First-principles data

Calculations on NbWS2Se2 (P-6m2) (+1.5% uniaxial strain along [0001]) with GFN1-xTB (tight binding) yield a cell volume per atom of 17.6 Å³ per atom.

With PBE+D3(BJ), we obtain for ordered W0.5Mo0.5S2 (P-6m2) a cell volume per atom of 17.3 Å³ per atom.

Calculations on gamma′-tetracobalt nitride (without spin polarization) with PBEsol yield a cell volume per atom of 9.6 Å³ per atom.

With PBEsol, we obtain for AlGa5P4As2 (P3m1) (under uniaxial strain of -1.6% in the [11-20] direction) a cell volume per atom of 21.4 Å³ per atom.

Measurements on Ge (Fd-3m) find a volume of 22.64 Å³/atom (298 K, diffraction). Calculations on germanium (Ge) (I4/mmm) with Tersoff (force field) yield a cell volume per atom of 24.2 Å³ per atom.

Calculations on ordered Mg0.75Zn0.25O (R-3m) with MACE-MPA-0+D3(BJ) (machine-learned potential) yield a cell volume per atom of 9.5 Å³ per atom.

With PBEsol, we obtain for ZrCu (Pm-3m) (-1.5% equibiaxial strain in (111)) a cell volume per atom of 16.6 Å³ per atom.

Calculations on spinel zinc gallium oxide (under uniaxial strain of +3.6% in the [111] direction) with PET-MAD-S 1.6 (machine-learned potential) yield a cell volume per atom of 10.5 Å³ per atom.

Calculations on PbSiSb2 (R3m) with rev-vdW-DF2 yield a cell volume per atom of 35.1 Å³ per atom.

Calculations on CaMgFeH6 (F-43m) (-0.75% biaxial strain in the (110) plane) with SevenNet-0 (machine-learned potential) yield a cell volume per atom of 8.5 Å³ per atom.

With GFN1-xTB (tight binding), we obtain for NiCo4Si10 (C2/m) (under uniaxial strain of +1.6% in the [001] direction) a cell volume per atom of 13.9 Å³ per atom.

In experiments on Co2LaAs2 (I4/mmm), the volume is 17.21 Å³/atom (298 K, diffraction). With PET-OMat-S (machine-learned potential), we obtain for Co2LaAs2 (I4/mmm) a cell volume per atom of 17.4 Å³ per atom.

Calculations on VTaN2 (Imm2) (under uniaxial strain of -1.5% in the [010] direction) with PET-OMAD-S (machine-learned potential) yield a cell volume per atom of 9.5 Å³ per atom.

Calculations on Ta3HfC4 (Pm-3m) (+3% equibiaxial strain in (111)) with RPBE yield a cell volume per atom of 12.2 Å³ per atom.

With SevenNet-l3i5 (machine-learned potential), we obtain for CdSnO3 (Cm) a cell volume per atom of 13.1 Å³ per atom.

Calculations on Lu3NiO6 (Cmc21) with PBE+U yield a cell volume per atom of 12.5 Å³ per atom.